First-principles data

## WSSe, nanosheet
LDA results
ionization energy: 5.61 eV

## In5BP6 (Cm, no. 8)
GFN1-xTB (tight binding) results
bulk modulus B: 73 GPa

## lead monoselenide, nanosheet
HSE06 results
computed band gap: 1.82 eV

## BaBrI (F-43m, no. 216)
HSE06@PBE results
computed band gap: 5.12 eV
experiment: BaBrI (Pnma): optical gap 5.35 eV (exciton peak in VUV luminescence excitation spectrum)

## lanthanum lutetium oxide (P3m1, no. 156)
HSE06 results
computed band gap: 5.69 eV
experiment: LaLuO3 (perovskite, Pnma): optical gap 5.6 eV

## ScGaAl2O6 (R3), +1% uniaxial strain along [0001]
PBE results
computed direct band gap: 4.755 eV

## layered rock-salt sodium indate
PBE results
computed band gap: 1.91 eV
experiment: band gap 3.9 eV (rhombohedral delafossite, powder, diffuse reflectance spectroscopy)

## Ge2SSe, nanosheet
LDA results
remark: doubtful
electron band mass: 0.29 mₑ

## NaAlZr2O6 (P4/mmm)
PBE results
remark: doubtful
electronic density of states near the Fermi level (within about 0.2 eV): 0.074 states/eV per atom

## ZrSSe, nanosheet, fixed SnSSe cell
PBEsol results
electron band mass: 0.44 mₑ

## Fe2MoHfSb2 (R3m, no. 160), under biaxial strain of +1% in the (0001) plane
PBEsol results
volume: 17.3 Å³/atom

## AlSc3N4 (P3m1, no. 156), fixed In3AlN4 cell
GW (G₀W₀@PBEsol) results
computed direct band gap: 4.229 eV

## C15 Ni2Hf
MACE-MPA-0 (machine-learned potential) results
lowest ω_opt(Γ) (< 0 if imaginary): 85.37 cm^-1

## CuCa2 (Pnma, no. 62), uniaxial strain ε = +2.4% along [100]
PBEsol results
electronic density of states near the Fermi level (within about 0.4 eV): 0.781 states/eV per atom
strain energy: 1.188 meV/atom

## NbTaLi2O6 (R3, no. 146)
HSE06 results
computed direct band gap: 5.004 eV

## Sr3MnTaO7 (Aea2)
PBE+U results
lattice parameter a: 5.633 angstrom
cell parameter along the b axis: 5.633 angstrom
c-axis lattice parameter: 21.31 angstrom

## Co2Th (P6/mmm, no. 191)
r2SCAN results
remark: doubtful: a missing or small moment may come from starting with too little spin, or none
ΔE_f: -0.02 eV/atom

## NbWO4, sheet
r2SCAN results
electronic density of states near the Fermi level (within about 0.2 eV): 0.320 states/eV per atom

## Sn4CoMn (I422, no. 97), under biaxial strain of +1.5% in the (110) plane
MACE-MPA-0 (machine-learned potential) results
volume: 19.9 Å³/atom

## SnPbC2 (P-4m2, no. 115)
PBE results
computed band gap: 0.00 eV

## Zn3CS (R32, no. 155)
rev-vdW-DF2 results
mass density: 4.987 g cm⁻³
average nearest-neighbor distance: 2.125 angstrom
lattice parameter a: 5.962 angstrom
c-axis lattice parameter: 15.59 angstrom
⟨d⟩ from the S site to its 3 NNs: 2.316 angstrom

## orthorhombic BaCl2 (Pnma)
PBE results
volume: 30.4 Å³/atom
experiment: volume 29.24 Å³/atom (diffraction)

## InSc2Y3N6 (P2/m, no. 10), uniaxial strain ε = +1.5% along [100]
PBE results
volume: 13.6 Å³/atom

## GeSiS4 (I-4, no. 82), uniaxial strain ε = +3.6% along [110]
GW (G₀W₀@PBE) results
computed direct band gap: 4.020 eV

## Rh3GdB (Pm-3m, no. 221), uniaxial strain ε = -2.4% along [001]
PBE results
magnetic moment: 1.37 μB per atom
experiment: unstrained Rh3GdB (cubic perovskite, Pm-3m): saturation moment per atom 1.374 μB (ceramic, 2 K, isothermal magnetisation)

## rutile (titanium(IV) oxide), 3 GPa
PET-OMat-S (machine-learned potential) results
volume: 10.5 Å³/atom
experiment: TiO2 (P42/mnm) at ambient pressure: volume 10.40 Å³/atom (diffraction)

## LaYRu4Sb4 (C2/m), +1.5% uniaxial strain along [001], other dimensions held
PBE results
electronic density of states near the Fermi level (within about 0.2 eV): 0.482 states/eV per atom
strain energy: 2.392 meV/atom
axial stress under uniaxial loading (tensile positive): 2.490 GPa

## Ge3N2P2 (Pm, no. 6), under biaxial strain of -2% in the (001) plane
PBE results
lattice parameter a: 7.730 angstrom
cell parameter along the b axis: 3.207 angstrom
c-axis lattice parameter: 9.409 angstrom
mass density: 4.509 g cm⁻³
average nearest-neighbor distance: 2.018 angstrom
shortest P–neighbor distance in the first coordination shell: 2.215 angstrom

## NiAs-type TiAs (P63/mmc), started as NiAs type
PBE results
volume: 17.8 Å³/atom

## Al2AsSb (R3m), +2% uniaxial strain along [11-20]
PBE results
volume: 27.1 Å³/atom

## GaInZn3O6 (R3m, no. 160)
PBE results
hole effective mass m_h* harmonically averaged over directions: 0.975 mₑ

## CuInO (C2/m, no. 12)
PBE results
electronic density of states near the Fermi level (within about 0.4 eV): 0.197 states/eV per atom